Formula & Symmetry & System & Functional & Remark & Result & measured \\
\hline
Hf$_{2}$Fe$_{7}$ intermetallic & #12 & neutral iron vacancy defect (site 1 of 3), 36-atom supercell & DFT (PBEsol) & - & D(E) averaged from about 0.4 eV below to about 0.4 eV above E$_{F}$ 1.074 states/eV per atom; spin polarisation of the electronic states near the Fermi level -18.71 %; total spin magnetic moment of the cell 48.68 Bohr magnetons; largest local spin magnetic moment μ$_{spin}$ 2.140 Bohr magnetons & - \\
Zr2VTe6 & C2/m & - & rVV10 & - & D(E) averaged from about 0.2 eV below to about 0.2 eV above E$_{F}$ 0.643 states/eV per atom; spin polarisation of the electronic states near the Fermi level 65.76 %; modulus of rigidity (Hill average) 16.01 GPa; E$_{Hill}$ 41.19 GPa; largest local spin magnetic moment μ$_{spin}$ 1.641 Bohr magnetons; Poisson's ratio (Hill) 0.286 & - \\
GaRbSbH(11-20) & #156 & 10.9 Å thick film & DFT (r2SCAN) & - & surface energy σ 0.39 J m⁻² & - \\
Y$_{2}$Cs$_{2}$S$_{3}$Te & #156 & neutral cesium self-interstitial, 32-site supercell, all Δμ = 0 relative to the elemental phases & r²SCAN+D3(BJ)-ATM & - & formation enthalpy 3.09 eV & - \\
potassium copper niobium selenide K$_{2}$CuNbSe$_{4}$ & #70 & (010)-oriented surface, 10.0 Å thick film & DFT (r2SCAN) & - & VBM depth below vacuum 4.77 eV & - \\
VCr$_{2}$Mn$_{3}$ intermetallic & #123 & substitutional tungsten impurity at the chromium site, 1 out of 8 & DFT-LDA & - & D(E) averaged from about 0.4 eV below to about 0.4 eV above E$_{F}$ 1.384 states/eV per atom & - \\
zirconium zinc antimonide ZrZn$_{2}$Sb & #119 & - & DFT (PBEsol) & - & ΔE$_{f}$ -0.36 eV/atom & - \\
barium lanthanum tantalum oxide Ba$_{2}$LaTaO$_{6}$ & #148 & substitutional bismuth impurity at the barium site, 1 out of 6 & DFT (r2SCAN) & - & substitution energy 6.10 eV & - \\
Pt$_{5}$Pd$_{4}$ intermetallic & #71 & - & DFT (r2SCAN) & - & D(E) averaged from about 0.2 eV below to about 0.2 eV above E$_{F}$ 1.887 states/eV per atom & - \\
CoPtAl$_{2}$ intermetallic & #4 & - & HSEsol & - & volume 13.3 A^3/atom & - \\
Mg$_{2}$PdAl intermetallic & #194 & (0001)-oriented surface, 8.6 Å thick film & DFT (r2SCAN) & - & D(E) averaged from about 0.2 eV below to about 0.2 eV above E$_{F}$ 0.281 states/eV per atom & - \\
zinc tin arsenide Zn$_{2}$SnAs$_{3}$ & #9 & - & DFT (r2SCAN) & - & a 7.093 Å; cell parameter along the b axis 12.26 Å; cell parameter along the c axis 7.050 Å & - \\
lanthanum orthoantimonate & #88 & - & hybrid DFT (HSE06) & - & calculated E$_{g}$^dir 4.595 eV & - \\
beryllium cadmium sulfide BeCd$_{3}$S$_{4}$ & #215 & substitutional bismuth impurity at the sulfur site, 1 out of 16 & DFT (PBEsol) & - & substitution energy 3.35 eV & - \\
Sr2YScAu4Zn4 & C2/m & - & hybrid DFT (HSE06) & - & volume 22.7 A^3/atom & - \\
Sc$_{4}$BBr$_{3}$Cl$_{2}$ & #2 & substitutional selenium impurity at the bromine site (site 1 of 2), 1 out of 9 & DFT (PBEsol) & - & substitution energy 0.30 eV & - \\
tantalum molybdenum rhenium sulfide TaMoReS$_{6}$ & #8 & - & BEEF-vdW & - & harmonic mean of the directional hole effective masses 1.321 m0 & - \\
calcium palladium nitride Ca$_{4}$Pd$_{2}$N & #139 & substitutional hydrogen impurity at the nitrogen site, 1 out of 5 & DFT (PBEsol) & - & D(E) averaged from about 0.4 eV below to about 0.4 eV above E$_{F}$ 0.443 states/eV per atom & - \\
Ti$_{3}$Rh$_{4}$Au intermetallic & #166 & - & WC & doubtful: it includes the strain energy of another functional's geometry & ΔE$_{f}$ -0.72 eV/atom & - \\
calcium platinum silicide CaPt$_{3}$Si & #107 & (100)-oriented surface, 4.0 Å thick film & N12 & - & calculated energy gap 0.00 eV & - \\
BaMgAu2Zn2 & C2/m & neutral Zn vacancy, 24-atom cell & DFT (r2SCAN) & - & average outward movement of the atoms coordinating the defect site -0.027 Å; displacement d$_{max}$ of the most displaced host atom 0.116 Å & - \\
platinum(111) & - & 9.0 Å thick film & r²SCAN+SOC & - & calculated energy gap 0.00 eV & bulk Pt (Fm-3m): band gap 0 eV (a metal, no gap) \\
FeAgCuO4 & C2/c & Pb substituting for Ag, 1 in 4 & optB86b-vdW & - & D(E) averaged from about 0.4 eV below to about 0.4 eV above E$_{F}$ 0.525 states/eV per atom; spin polarisation of the electronic states near the Fermi level -37.85 %; total spin magnetic moment of the cell 6.801 Bohr magnetons; largest local spin magnetic moment μ$_{spin}$ 1.748 Bohr magnetons & - \\
AlB2-type MgB2 & P6/mmm & Nb substituting for Mg, 25% Nb & r²SCAN+D3(BJ)-ATM & - & D(E) averaged from about 0.4 eV below to about 0.4 eV above E$_{F}$ 0.261 states/eV per atom & - \\